Calculated properties

Crystal, Space group, Case, Functional, Remark, Result, lab value
face-centered cubic Pd (111) surface, -, film thickness 8.9 Å, EAM (force field), -, surface energy γ 1.51 J/m2, "Pd (fcc, Fm-3m): mean surface energy 2.1 J/m²"
CoFe, Cmmm, "(010) surface, 8.0 Å film", GGA-PBEsol, -, net spin moment 2.23 μB/atom, -
rhombohedral Ge3Si3N8, #146, "neutral hydrogen interstitial defect (H_{i}), supercell size: 28 atoms", GGA-PBE, -, theoretical width of the largest electronic gap close to EF 2.898 eV; theoretical HOMO-LUMO gap 0.000 eV, -
cubic Li2AgAl (110) surface, #216, film thickness 8.8 Å, GGA-PBE, doubtful: it includes the strain energy of another functional's geometry, surface energy γ 0.91 J/m2, -
Ti2Cu, I4/mmm, "(100) surface, 4.3 Å film", GGA-PBEsol, -, surface energy γ 2.27 J/m2, -
orthorhombic AuCuSn8 (010) surface, #21, film thickness 12.2 Å, GGA-PBEsol, doubtful: it includes the strain energy of another functional's geometry, surface energy γ 0.50 J/m2, -
orthorhombic Ga2Al3P2As3 (100) surface, #44, film thickness 4.0 Å, GGA-PBE, -, E_vac − E_CBM 3.68 eV, -
orthorhombic TiSi (010) surface, #65, film thickness 12.4 Å, MACE-MPA-0 (machine-learned potential), -, surface energy γ 1.22 J/m2, -
hexagonal Ta6In5, #194, -, optB88-vdW, doubtful: it includes the strain energy of another functional's geometry, formation energy 0.21 eV per atom, -
rhombohedral Pb2SSe (11-20) surface, #166, film thickness 6.5 Å, GGA-PBE, -, electron work function 4.35 eV, -
GeSiAs2O, Cc, -, GGA-PBEsol, -, unit-cell parameter a 10.54 Å; lattice constant b 6.343 Å; c-axis lattice parameter 6.096 Å; mass density 4.345 g cm⁻³; mean NN distance 1.988 Å; cell angle beta (conventional cell) 90.43 degrees, -
SnPtS2Se2, Pm, -, HSE06@PBE, -, theoretical bandgap 1.22 eV, -
tetragonal BiOCl, -, "atomically thin sheet, 2-layer slab", PBE+D3(BJ), -, mean NN distance 2.574 Å; z_max − z_min of the atomic positions 12.77 Å; average layer spacing d_avg 7.438 Å, -
rhombohedral TaSiC2 (11-20) surface, #160, film thickness 9.6 Å, LDA, -, density of states within about 0.2 eV of the Fermi energy 0.269 states/eV per atom, -
W3Ge2Si4, Fmm2, -, PET-OMAD-S (machine-learned potential), -, isotropic shear modulus μ (Hill approximation) 158.4 GPa; E_Hill 378.0 GPa, -
low quartz (SiO2), -, "(0001) slab, film thickness 10.9 Å", GGA-PBEsol, -, E_vac − E_VBM 8.38 eV, SiO2 (amorphous): ionisation energy 9.4 eV
alpha-PbO2-type SnO2 (001) surface, #60, film thickness 5.3 Å, GGA-PBE, doubtful: it includes the strain energy of another functional's geometry, surface energy γ 1.18 J/m2, -
fcc Au, -, -, LDA, -, mean atomic volume 16.7 Å³/atom, volume 16.96 Å³/atom (diffraction)
α-Ga2O3, #167, -, SevenNet-0 (machine-learned potential), -, bulk elastic modulus 202 GPa, "bulk modulus 220 GPa (powder, synchrotron X-ray diffraction in a diamond-anvil cell)"
HfN, P63/mmc, "(10-10) surface, 5.5 Å film", GGA-PBEsol, doubtful, electron work function 3.86 eV, HfN (Fm-3m): work function 3.7 eV
tetragonal TiNbN2 (001) surface, #141, film thickness 6.4 Å, GGA-PBEsol, -, density of states within about 0.2 eV of the Fermi energy 0.551 states/eV per atom, -
orthorhombic ZrTiSi2 (010) surface, #31, film thickness 6.7 Å, PBE+rVV10L, doubtful: it includes the strain energy of another functional's geometry, surface energy γ 2.67 J/m2, -
hcp Al (0001) surface, #194, film thickness 9.4 Å, GGA-PBE, -, surface energy γ 0.82 J/m2, "Al (fcc, Fm-3m): mean surface energy 1.169 J/m² (polycrystal, ultrasonic measurement)"
hexagonal Pd2Si, -, "germanium incorporated on the silicon sublattice (GeSi) (site 1 of 2), x_Ge = 11.1%", r²SCAN, -, density of states within about 0.4 eV of the Fermi energy 0.198 states/eV per atom, -
tetragonal LiLaSb2, #129, "calcium incorporated on the lanthanum sublattice (CaLa), substitution level 1/8", PET-MAD-S 1.6 (machine-learned potential), -, substitution energy E_sub 1.10 eV, -
triclinic AgMnPO4, #2, "silicon incorporated on the phosphorus sublattice (SiP) (site 1 of 2), substitution level 1/4", PBE+U, -, total magnetization of the cell 19 Bohr magnetons; highest spin magnetic moment among all atomic sites 4.610 Bohr magnetons, -
alpha-quartz GeO2 (0001) surface, -, film thickness 11.4 Å, RPBE, -, E_vac − E_VBM 8.11 eV, -
trigonal Li2InGaO4, #164, -, PBE+D3, -, formation energy -1.73 eV per atom, -
Ga2AsBi, R3m, "(11-20) surface, 6.3 Å film", revPBE, -, density of states within about 0.2 eV of the Fermi energy 0.126 states/eV per atom, -
triclinic Nb3Se2S4, #1, "atomically thin sheet, 2-layer slab", GGA-PBE, -, density of states within about 0.2 eV of the Fermi energy 0.839 states/eV per atom, -
monoclinic HfZrS4, #11, -, PBE+D3(BJ), -, formation energy -1.68 eV per atom, -
GaAl2As3, -, "film, in (100) orientation,, slab thickness ca. 10 Å, Miller indices {110} in the underlying cubic lattice, P substitution at the outermost As positions", HSE06@PBE, -, theoretical bandgap 1.56 eV, -